Computed values

Task: estimate the hybrid DFT (HSE06) result for tetragonal Ni2RuPd (No. 123).
Answer: theoretical E_gap 0.0 eV

Task: estimate the DFT (r2SCAN) result for orthorhombic Sc6FeRh5 (No. 71).
Answer: theoretical E_gap 0.0 eV

Q: What does hybrid DFT (HSE06) give for CePdSn (P-62m)?
A: The theoretical E_gap is 0.0 eV.

Task: estimate the DFT (r2SCAN) result for Hf3Co6Si2 (Im-3m).
Answer: theoretical E_gap 0.0 eV

Q: What does hybrid DFT (HSE06) give for orthorhombic Mg11Mn2O13 (No. 71)?
A: The theoretical E_gap is 4.1 eV.

Q: What does DFT (r2SCAN) give for rhombohedral Sc4CoIr2Zn (No. 166)?
A: The theoretical E_gap is 0.0 eV.

Task: estimate the hybrid DFT (HSE06) result for La2CuSnS5 (Cmc21).
Answer: theoretical E_gap 0.0 eV

Task: estimate the hybrid DFT (HSE06) result for tetragonal Ni9Pd2Pt (No. 123).
Answer: theoretical E_gap 0.0 eV

Q: What does hybrid DFT (HSE06) give for orthorhombic K2MoS4 (No. 62)?
A: The theoretical E_gap is 2.1 eV.

Q: What does hybrid DFT (HSE06) give for triclinic MnMo2F12 (No. 2)?
A: The theoretical E_gap is 2.3 eV.

Task: estimate the hybrid DFT (HSE06) result for CrMoTe4 (P1).
Answer: theoretical E_gap 0.0 eV

Q: What does hybrid DFT (HSE06) give for 4H-PbI2 (P63mc)?
A: The theoretical E_gap is 2.9 eV.
In the lab, PbI2 (P63mc) shows a band gap of 2.44 eV (nanostructure, 27 nm, band-edge photoluminescence peak wavelength).

Task: estimate the hybrid DFT (HSE06) result for rhombohedral ordered YSe0.5S0.5 (No. 166).
Answer: theoretical E_gap 0.0 eV

Task: estimate the hybrid DFT (HSE06) result for Ba4FeIr2O10 (Cmc21).
Answer: theoretical E_gap 0.6 eV

Task: estimate the hybrid DFT (HSE06) result for orthorhombic BaZnOTe (No. 63).
Answer: theoretical E_gap 2.4 eV

Task: estimate the r²SCAN+rVV10 result for monoclinic Cs2NbSeS2 (No. 12).
Answer: theoretical E_gap 1.1 eV

Task: estimate the DFT (r2SCAN) result for trigonal Ce2ONS (No. 156).
Answer: theoretical E_gap 0.0 eV

Task: estimate the hybrid DFT (HSE06) result for Bi4Ir6O19 (I23).
Answer: theoretical E_gap 0.5 eV

Task: estimate the hybrid DFT (HSE06) result for monoclinic NaBeH3 (No. 14).
Answer: theoretical E_gap 5.9 eV

Task: estimate the DFT (r2SCAN) result for Hf2GaN (R-3m).
Answer: theoretical E_gap 0.0 eV

Task: estimate the hybrid DFT (HSE06) result for orthorhombic Y3BSe2 (No. 70).
Answer: theoretical E_gap 0.0 eV

Task: estimate the hybrid DFT (HSE06) result for monoclinic Na3CeSc2S6 (No. 12).
Answer: theoretical E_gap 2.6 eV

Q: What does DFT (r2SCAN) give for Ca2LaInO (P4/mmm)?
A: The theoretical E_gap is 0.0 eV.

Q: What does hybrid DFT (HSE06) give for Na2RhF8 (C2/m)?
A: The theoretical E_gap is 2.2 eV.